First-principles data

crystal & space group & system & functional & remark & result & experimental value \\
\hline
Ru₂Ge & No. 189 & - & MACE-MPA-0 (machine-learned potential) & - & atomic volume 15 Å^3/atom & - \\
AgCuBi₂O₄ & No. 187 & on the lattice of Y2CuAgO4 & B3PW91 & - & theoretical band gap Eg 1.8 eV & - \\
ZnAl2Se4 & R-3m & - & DD-r2SCANH & - & theoretical minimum direct band gap 2.569 eV & ZnAl2Se4 (I-4): band gap = 3.52 eV (13 K, optical energy gap) \\
C₆H₂B₂Cl₂O₄ & No. 2 & at 6 GPa & DD-RSH-CAM & - & theoretical minimum direct band gap 5.759 eV & - \\
half-Heusler PtTiGe & No. 216 & +2.4% shear strain between [001] and [110] & DFT-LDA & - & reciprocal of the direction-averaged inverse hole effective mass 0.645 mₑ & - \\
LiHF₂ & No. 166 & - & DFT (PBEsol) & - & ΔHf -2.4 eV per atom & formation enthalpy = -945.3 kJ/mol (298 K) \\
Hg2GaAlCl4 & Cm & - & DFT (r2SCAN) & - & lowest zone-centre optic mode frequency (negative when imaginary) 18.50 cm^-1 & - \\
InAuPd₄ & No. 12 & -1.6% biaxial strain in the (001) plane & PET-OMAD-S (machine-learned potential) & - & strain energy 5.280 meV per atom; average in-plane stress (tensile positive) -3.355 GPa & - \\
AlCoRhMn & No. 216 & - & PBEsol+DMFT & - & maximum dynamically screened moment of a d shell in the paramagnetic state 3.602 μ_B; maximum equal-time d-shell moment 3.761 μ_B & - \\
ScTiFe2C & P4/mmm & - & DFT (PBEsol) & - & C44 24.21 GPa; Poisson's ratio (Hill) 0.370; longitudinal wave velocity of the polycrystalline aggregate 6.747 km/s; transverse acoustic velocity vT in polycrystalline form 3.066 km/s; ΘD (elastic) 449.2 K & - \\
GeTe & Pmma & - & DFT-LDA & - & density of states within about 0.2 eV of the Fermi energy 0.251 states/eV per atom; average Fermi velocity 4.045 10⁵ m/s & - \\
Sc2CuAl3 & P3m1 & - & N12 & - & density of states within about 0.2 eV of the Fermi energy 0.621 states/eV per atom & - \\
Sc2Co2Zn & Immm & - & PBEsol+SOC & - & density of states within about 0.2 eV of the Fermi energy 0.744 states/eV per atom & - \\
CdCs₂Si & No. 63 & - & PBE0-1/3 & - & theoretical minimum direct band gap 1.453 eV & - \\
C₈H₁₄O₄ & No. 1 & at 1.5 GPa & HSE06+D3(BJ) & - & conduction-band effective mass 5.45 mₑ & - \\
AgCuSe₃ & No. 5 & - & MACE-MPA-0 (machine-learned potential) & - & atomic volume 22 Å^3/atom & - \\
VB4 & Immm & on the lattice of NbB4 & optB88-vdW & - & density of states within about 0.2 eV of the Fermi energy 0.410 states/eV per atom & - \\
CO₂ & No. 60 & -1.5% biaxial strain in the (100) plane & r2SCAN0 & - & theoretical band gap Eg 9.5 eV & - \\
NbTaRb₂O₆ & No. 44 & +3.38% shear strain between [010] and [100] & DD-RSH-CAM & - & theoretical band gap Eg 4.8 eV & - \\
double perovskite NbCoSr₂O₆ & No. 225 & - & hybrid DFT (HSE06) & doubtful: two programs disagree under PBEsol & theoretical band gap Eg 3.7 eV & - \\
SnCo₄Fe & No. 12 & - & DFT (PBEsol) & - & density of states within about 0.2 eV of the Fermi energy 1.091 states/eV per atom; spin polarization near EF -58.53 %; maximum local spin moment 2.359 μ_B & - \\
3C-Ag & - & - & SCC-DFTB (tight binding) & - & atomic volume 19 Å^3/atom & volume = 17.05 Å³/atom (293 K, diffraction) \\
V6AlGa & P-4m2 & -1.5% biaxial strain in the (001) plane, other dimensions held & DFT (PBEsol) & doubtful & strain energy 7.512 meV per atom & - \\
Al₅Ni₃IrRu & No. 99 & +3% biaxial strain in the (001) plane & SCAN & - & density of states within about 0.2 eV of the Fermi energy 0.293 states/eV per atom & - \\